First-principles data

[BLYP] trigonal MgCa2BaSi2O8 (#147): calculated band gap = 5.02 eV
[r2SCAN] wurtzite ZnO (P63mc), +1.8% shear strain between [1-100] and [11-20]: energy relative to the unstrained cell = 0.503 meV/atom, shear stress = 0.700 GPa
[PET-MAD-S 1.6 (machine-learned potential)] tetragonal Ag3NaCl3Br (#123): transverse speed of sound in a polycrystal = 1.440 km/s, elastic Debye temperature = 171.6 K
[PBEsol] Cs2MgC2O6 (R-3m): lowest optical phonon at the zone centre (negative if imaginary) = 49.51 cm⁻¹, mean electronic relative permittivity = 2.759, long-wavelength refractive index (mean over directions) = 1.661, birefringence (extraordinary less ordinary index) = -0.161
[HSE06+D3(BJ)] BaMnAs (P4/nmm) (remark: doubtful: it relaxed to a cell whose proportions differ from the given one's by over 8%): volume = 28.5 Å³/atom
[HSE06] cubic CoWTa2 (#225): calculated band gap = 0.00 eV
[mBEEF] cubic aluminium niobate (AlNbO4) (#216): formation energy = -3.14 eV/atom
[WC] tetragonal GaW2Ta (#123): volume = 16.0 Å³/atom
[r2SCAN] tetragonal MgCa2BaO (#123): elastic constant C33 = 63.78 GPa, elastic constant C44 = 27.73 GPa, Poisson's ratio (Hill average) = 0.235, longitudinal speed of sound in a polycrystal = 4.630 km/s, transverse speed of sound in a polycrystal = 2.724 km/s, elastic Debye temperature = 296.7 K
[PET-OMat-S (machine-learned potential)] tetragonal V2LuYO8 (#82): bulk modulus = 144 GPa
[GW (G₀W₀@HSE06)] wurtzite zinc(II) selenide (#186), ε_biax = +1% in the (11-20) plane: calculated smallest direct gap = 2.837 eV [experimental value: unstrained ZnSe (wurtzite, P63mc): band gap = 2.8 eV (0 K, direct)]
[HSEsol] ZrIn3 (I4/mmm), -1.2% biaxial strain in the (001) plane: calculated band gap = 0.00 eV
[r2SCAN] triclinic HfAu2Cs2Se3S (#1): formation energy = -1.10 eV/atom
[PBEsol] orthorhombic CaN6 (#70): highest zone-centre vibration of the computed cell = 2175 cm⁻¹
[r2SCAN] rhombohedral MoY6O12 (#148), uniaxial [11-20] strain of +3%, laterally clamped: mean distance to the nearest neighbour = 2.110 Å, shortest distance from O to its first shell of neighbours = 1.931 Å, longest distance from O to its first shell of neighbours = 2.310 Å
[PBEsol] rhombohedral CdPb4STe4 (#160) (remark: doubtful): mean electronic relative permittivity = 25.91, mean lattice thermal conductivity at 300 K = 0.891 W/(m K), lattice thermal conductivity across the c axis at 300 K = 0.884 W/(m K), lattice thermal conductivity along the c axis at 300 K = 0.906 W/(m K), mean lattice thermal conductivity at 300 K with a single isotope of each element = 0.892 W/(m K), long-wavelength refractive index (mean over directions) = 5.090
[r2SCAN] trigonal Pt9NiMn2 (#164): volume = 14.8 Å³/atom
[r2SCAN] trigonal Mn2HfS6 (#164): largest spin moment on one atom = 3.289 μB
[HSE06] Si2CGe (P63mc): density of states within about 0.2 eV of the Fermi level = 0.118 states/eV per atom
[PBEsol] RbCdClBr2 (P21/m), +1.5% biaxial strain in the (001) plane: lowest optical phonon at the zone centre (negative if imaginary) = 34.89 cm⁻¹, mean electronic relative permittivity = 3.306, long-wavelength refractive index (mean over directions) = 1.818
[mBEEF] rhombohedral AlIn3P4 (#160), +2.25% [11-20]/[0001] shear strain: calculated band gap = 1.67 eV [experimental value: AlIn3P4 (alloy, P63mc): band gap = 2.05 eV (nanostructure, 300 K, cathodoluminescence)]
[LDA] orthorhombic Rb4CsCl5 (#71): calculated band gap = 4.44 eV
[HSE06] trigonal Zn3Cd3S4Se2 (#156): electron effective mass = 0.16 m_e
[PET-OMAD-S (machine-learned potential)] rhombohedral barium titanium oxide, ε_biax = +2.4% in the (0001) plane: energy relative to the unstrained cell = 13.01 meV/atom, mean in-plane stress, positive in tension = 6.430 GPa